Calculated properties

Ga₂S₃ (C2/c) by HSE06 hybrid DFT => calculated direct gap E_g^dir 3.25 eV; vs measured: Ga2S3 (monoclinic, Cc): band gap = 3.05 eV (single crystal, 300 K, thermoreflectance)
LiNbS2 (R3m) by r2SCAN meta-GGA => static dielectric constant 16.3
Mg₂Pd₂In (P4/mbm) by r2SCAN meta-GGA => ΔE_f -0.58 eV/atom
Ca₃Co(CN)₃ (P6₃/m), temperature: 300 by r2SCAN meta-GGA => four-phonon (4ph) share of scattering among the phonons responsible for heat transport at 300 K from the Peierls–Boltzmann equation in r2SCAN 30 %, MFP below which phonons contribute 50% of κ_lat at 300 K (r²SCAN, BTE) 9.6 nm
KLaTiO4 (P4/nmm) by a calculation of effective masses (r2SCAN on HSE06's structure, without spin-orbit coupling) => hole effective mass in the heaviest direction 32 m_0, energy separation to the next band at the valence band maximum 0.53 eV, minimum energy separation to the next conduction band for states near the CBM 0.00 eV, smallest energy separation to the next band among states near the valence band maximum 0.10 eV
TlGe₂SbSe₆ (P1) by DFT (PBEsol) (remark: without LO-TO splitting) => highest phonon wavenumber at q = 0 (without LO–TO splitting) 287 1/cm
AcCuBi₂ (P4/nmm) by r2SCAN+rVV10 => largest plasma energy ħω_p along any direction 6.01 eV, plasma frequency anisotropy ω_p,mid/ω_p,min 3.1
SrLa₄Ti₄O₁₅ (P3c1) by r2SCAN meta-GGA (remark: without LO-TO splitting) => highest phonon wavenumber at q = 0 (without LO–TO splitting) 789 1/cm
Nb₅W (Cmmm) by linear response in PBEsol => electron-phonon coupling constant 0.88
SnI2Cl6 (Cm) by HSE06 hybrid DFT => calculated direct gap E_g^dir 2.96 eV
ThSi2 (P6/mmm) by r2SCAN with the coupling to phonons => γ (r2SCAN) 4.11 mJ/(mol K²)
BaHg2O2 (C2/m) by r2SCAN+rVV10 => net magnetic moment μ 0.00 μB per atom
CaCoSi (P4/nmm) by r2SCAN meta-GGA => cell volume per atom 18.2 Å3/atom
Zn₂AlPS₂ (P3m1) by r2SCAN+rVV10 => ΔE_f -0.89 eV/atom
LiPt (P6₃/mmc) by DFT (PBEsol) => ρ_ph(300 K) along the most conductive axis 3.31 uOhm cm, ρ_max/ρ_min over crystal directions 4.02, 300 K nanowire resistivity for a square cross section 8 nm on a side 7.6 uOhm cm
LiAuI₄ (P2₁/c) by r2SCAN+rVV10 => ΔE_f -0.50 eV/atom
KHgSbSe₃ (P2₁3) by r2SCAN meta-GGA => net magnetic moment μ 0.00 μB per atom
AgMoO2(AsO4) (P-1) by r2SCAN meta-GGA => cell volume per atom 13.3 Å3/atom
P₄S (Amm2) by r2SCAN meta-GGA => high-frequency dielectric constant 5.42, min ω_opt(Γ) 47 1/cm, frequency of the highest optical mode at the Γ point (LO–TO splitting included) 481 1/cm
RaPd2Bi2 (P4/nmm) by r2SCAN meta-GGA => root-mean-square band velocity at E_F 5.17 10⁵ m/s, plasma frequency anisotropy ω_p,mid/ω_p,min 2.6
Si2O3 (R-3c) by r2SCAN meta-GGA => calculated density 2.27 g/cc, decomposition energy (negative if stable) 133 meV per atom, E_coh 6.16 eV/atom
LiCaAlN2 (P3m1) by r2SCAN with independent particles and HSE06's gap, where absorption reaches 1 per μm (remark: by direct transitions alone, 0.30 eV above the indirect gap) => photon energy at α = 1 × 10⁴ cm⁻¹ 3.49 eV
PbF₄ (I4/mmm) by r2SCAN meta-GGA => calculated direct gap E_g^dir 2.92 eV
Pd3HgCd2 (P4/mmm) by DFT (PBEsol) => cell volume per atom 16.6 Å3/atom
KBa₇ (Im-3m) by PBEsol, quasi-harmonic to first order => direction-averaged linear CTE at 300 K from PBEsol 21.3 ppm/°C, mode-averaged Grüneisen parameter at 300 K calculated with the PBEsol functional 0.72, thermal pressure coefficient αK_T at 300 K (PBEsol) 0.52 MPa/K
Sb₂O₃ (Pnma) by HSE06 hybrid DFT => calculated E_g 3.94 eV; vs measured: Sb2O3 (Fd-3m): optical gap = 4.0 eV (roughly, for indirect transitions, at an unstated temperature, by optical measurements)
ScZrCo (Fmmm) by r2SCAN meta-GGA => net magnetic moment μ 0.00 μB per atom
Na₃Sm₂(BO₃)₃ (Cm) by r2SCAN meta-GGA (remark: without LO-TO splitting) => highest phonon wavenumber at q = 0 (without LO–TO splitting) 1359 1/cm
Pb₂TeI₂ (P-3m1), carriers: electrons by HSE06 with spin-orbit coupling where it matters => m_e* 0.21 m_0
chalcopyrite MgSiP₂ (I-42d) by QSGW => calculated E_g 2.62 eV; vs measured: band gap = 2.34 eV (chalcopyrite, UV-vis-NIR transmittance)
DyTaOs₂ (Fm-3m) by PBEsol, quasi-harmonic to first order => direction-averaged linear CTE at 300 K from PBEsol 6.4 ppm/°C, average α_L (PBEsol, 300–1000 K) 6.6 ppm/°C, mode-averaged Grüneisen parameter at 300 K calculated with the PBEsol functional 1.84
BaPt₆B₄ (P-3m1) by r2SCAN meta-GGA => ΔE_f -0.50 eV/atom